crystal, symmetry, measured, functional, V/N [A^3/atom]
Ti₂Ni₂GeSi, No. 31, -, PBE, 13.6
wurtzite CuBr, -, volume = 23.77 Å³/atom (diffraction), LDA, 21.3
GaAlN₂, No. 31, -, LAK, 11.1
Mg₂SnGeO₆, No. 146, -, MACE-MPA-0 (machine-learned potential), 10.7
Sn₂Si₃Ge₅, No. 8, -, PET-OMat-S (machine-learned potential), 24.8
SnSi2Ge3, Cmc21, -, PBEsol, 23.3
Gd₂LuScO₆, No. 14, -, PBE, 13.4
Pt₃Ag₂, No. 12, -, PBEsol, 15.5